We ran SevenNet-0 (machine-learned potential) on Ba3CoO6 (barium cobalt oxide) (C2/m, No. 12) and found that its lowest optical phonon frequency at Γ (imaginary shown as negative) is 66.00 cm⁻¹.
We ran HSE03 on CsIn5Bi2 (P3m1) and found that its volume per atom is 37.1 Å³/atom.
We ran SCAN+rVV10 on the Pt-Ga compound Pt3Ga (Fmmm, No. 69) and found that its DOS within ~0.4 eV of EF is 0.843 states/eV per atom.
When the Sr-Ca-Ag-Zn compound Sr5CaAg4Zn2 (C2/m, No. 12) is calculated with PET-OMat-S (machine-learned potential), the volume per atom is 29.7 Å³/atom.
When SnMnAgCuSe4 (I-4, No. 82) is calculated with PET-OMat-S (machine-learned potential) (remark: without LO-TO splitting), the ω_max(Γ) is 211 cm⁻¹.
When SrCaNCl (P63mc) is calculated with r2SCAN+D4, the static k value is 12.9.
When the Ba-Ir-Ni-Ga compound BaIrNiGa (R3m, No. 160) is calculated with HSE, the E_form is -0.33 eV per atom.
When the Co-Al compound Co5Al (Amm2, No. 38) is calculated with LDA, the DOS within ~0.4 eV of EF is 1.286 states/eV per atom, the near-EF spin polarization is -52.08 % and the largest local spin magnetic moment μ_spin is 1.351 Bohr magnetons.
We ran GGA-PBEsol on BaCa2PBi (P4mm) and found that its modulus of rigidity (Hill average) is 12.86 GPa, its Young's modulus (Voigt–Reuss–Hill average) is 33.38 GPa, its C11 is 65.90 GPa, its C12 is 12.77 GPa and its C13 is 20.51 GPa.
We ran r2SCAN+D3(BJ)-ATM on RbTlS (rubidium thallium sulfide) (R3m, No. 160) and found that its lowest optical phonon frequency at Γ (imaginary shown as negative) is 66.19 cm⁻¹, its average electronic part of the relative permittivity is 5.090 and its n∞ (orientational average) is 2.256.
We ran r²SCAN on magnesite (MgCO3) (R-3c) (at 10 GPa) and found that its volume per atom is 8.6 Å³/atom. Experimentally, MgCO3 (R-3c) at ambient pressure has a volume of 9.32 Å³/atom (diffraction).
When the Ta-Fe-Ir-Rh compound Ta2Fe2Ir3Rh (Fmmm, No. 69) is calculated with r²SCAN, the theoretical electronic band gap is 0.00 eV.